DFT results

VW2B3 in Cmcm | r2SCAN+D4 | atomic volume: 9.8 Å³ per atom
CO2 in R-3m | rev-vdW-DF2 | atomic volume: 14.9 Å³ per atom [expt.: CO2 (Pa-3): volume = 14.82 Å³/atom (150 K, diffraction)]
Y14N9S5 in R-3m | DFT-r2SCAN | atomic volume: 16.8 Å³ per atom
TmTa2B6 in P6/mmm | DFT-r2SCAN | atomic volume: 9.7 Å³ per atom
CuS2 in Pa-3 | DFT-r2SCAN | atomic volume: 16.1 Å³ per atom [expt.: volume = 16.17 Å³/atom (diffraction)]
AlSiCN in P3m1 | r2SCAN+U | atomic volume: 10.4 Å³ per atom
In2Al2SnTe4 in C2 | r2SCAN+rVV10 | atomic volume: 33.5 Å³ per atom
Ta8O in I4/mmm | DFT-r2SCAN | atomic volume: 16.8 Å³ per atom
Ti3NbCu2 in P4mm | DFT-r2SCAN | atomic volume: 15.4 Å³ per atom
PdTe3 in R-3m | r2SCAN+rVV10 | atomic volume: 25.7 Å³ per atom
SrHf2N3 in P-3m1 | DFT-r2SCAN | atomic volume: 13.2 Å³ per atom
TmS in Fm-3m | DFT-r2SCAN | atomic volume: 19.7 Å³ per atom